DFT results

crystal	symmetry	system	functional	calculated Eg (direct) [eV]	measured
CsKTi₂O₁₂I₂	C2	(001) plane strained biaxially by +1.6%	DFT (PBEsol)	1.885	-
C₁₈H₁₄O₂Se₂	P-1	(010) plane strained biaxially by +1.5%	GW (G0W0 from HSE06)	2.642	-
anatase-type zirconia	I4₁/amd	-	TM	4.229	ZrO2 (monoclinic, P21/c): smallest direct gap 5.3 eV (electron energy loss spectroscopy)
Rb₂TiBrCl₅	I4mm	uniaxial strain ∥ [110]: +0.75%	DFT (PBEsol)	1.800	-
silica (SiO₂)	Ia-3d	(111) plane strained biaxially by +1.5%	DD-PBE0	10.58	unstrained SiO2 (P42/mnm): optical gap 8.75 eV (single crystal, 290 K, optical absorption threshold)
Cd₄Hg₃S₆Se	R3m	-	HSE06 hybrid DFT	0.958	-
Cd₅Mg₂Te₇	R3m	uniaxial strain ∥ [0001]: -2.4%	AM05	0.946	-
KLaZrSnO₆	I-4	(110) plane strained biaxially by +2%	r2SCAN+rVV10	4.208	-
cubic antiperovskite Ca₃GeO	Pm-3m	(001) plane strained biaxially by +3%	HSE12s	0.241	unstrained Ca3GeO (Imma): band gap 0.8 eV (powder, diffuse reflectance)
zinc nitride fluoride (Zn₂NF)	I4₁/amd	-	HSE06 hybrid DFT	1.834	-
Be₃HgS₄	P-43m	-	DFT (PBEsol)	2.317	-
hafnon (hafnium silicate)	-	-	RS-DDH	8.436	-
Pb₄SnSTe₄	I4/mmm	-	DFT-LDA	0.282	-
Ta₂CoIrSi₂	P-4m2	-	PBE0	2.434	-
Hf₂S₃Se	Pm	-	revPBE0	2.467	-
Bi₆O₈S	R-3	-	r2SCAN meta-GGA	2.449	-